DFT results

crystal, symmetry, case, functional, average volume per atom [Å3/atom], measured
Ca₂MoO₅, "C2, No. 5", pressurized to 6 GPa, PBEsol, 14, -
ordered Si₀.₅Ge₀.₃Sn₀.₂, "R3m, No. 160", pressurized to 2 GPa, PBEsol, 23, -
ordered Ba₀.₂₅Sr₀.₅Ca₀.₂₅Se, "Cmmm, No. 65", ε_biax = -1.5% in the (010) plane, PBEsol, 29, -
TiNbSnC, "P-3m1, No. 164", -, LDA, 15, -
FrSr2F5, I4/mmm, -, HSE06, 21, -
potassium lanthanum sulfide, "R-3m, No. 166", -3% uniaxial strain parallel to [1-100], HSE06, 29, "unstrained KLaS2 (R-3m): volume = 28.79 Å³/atom (300 K, diffraction)"
Zr₃Cu₂, "I4/mmm, No. 139", -, mBEEF, 18, -
IrSn₂, "Fm-3m, No. 225", -, HSE06, 21, volume = 21.22 Å³/atom (diffraction)
CaYPt2, P4/mmm, -0.75% uniaxial strain along [001], PET-OMat-S (machine-learned potential), 22, -
NaPtO₆I, "P312, No. 149", -, WC, 14, -
Al₆P₂AsSb₃, "P3m1, No. 156", ε_biax = +3% in the (11-20) plane, r2SCAN+D3(BJ), 26, -
Ta₄Nb₂C₃, "P31m, No. 157", -, PBEsol, 14, -
Sn₂Si₈GeC, "Cm, No. 8", -, HSE06, 21, -
CsLaTl₂I₆, "R3, No. 146", -, WC, 48, -
AlB2-type CaSi2, P6/mmm, -, LDA, 19, CaSi2 (P-3m1): volume = 22.25 Å³/atom (diffraction)
TaPt₂Ag, "P4/mmm, No. 123", -, mBEEF, 16, -
ordered Cd₀.₂Zn₀.₈O, "I-4m2, No. 119", -, r²SCAN, 13, -
Eu2Bi3, Immm, -, r²SCAN, 34, -
ordered Ga₀.₂₅Al₀.₇₅P₀.₇₅Sb₀.₂₅, "R3m, No. 160", -, GFN1-xTB (tight binding), 22, -
B₇P₂Bi₃Sb₂, "R3m, No. 160", pressurized to 2.5 GPa, Hartree-Fock, 17, -
VReP₂, "P-3m1, No. 164", -, r2SCAN+SOC, 14, -
AuGaTe₂, "I-42d, No. 122", -, MACE-MPA-0 (machine-learned potential), 31, -
BaPdO3, P63mc, -2.4% uniaxial strain along [11-20], r2SCAN+D3(BJ)-ATM+SOC, 15, -
Mg₂HfIn, "C2/m, No. 12", -, PBEsol, 21, -
CaAgSn₃, "I4mm, No. 107", -, PET-OMat-S (machine-learned potential), 28, -
HfV₂In₄, "I4/mmm, No. 139", -, r2SCAN-L, 19, -
Eu₂Cu₂In, "Immm, No. 71", -, HSE06, 25, -
ordered Cd₀.₇₅Zn₀.₂₅S, "P-43m, No. 215", -, PBEsol, 23, -
Sr₂MnSnO₆, "I4/m, No. 87", -, PBEsol, 12, -
Ca₂MgNAs, "P4/mmm, No. 123", -, HSE06, 19, -
EuCoGe₃, "I4mm, No. 107", -, N12, 17, -
Sr2Ru4Si3Ge, Amm2, at 10 GPa, MACE-MPA-0 (machine-learned potential), 17, -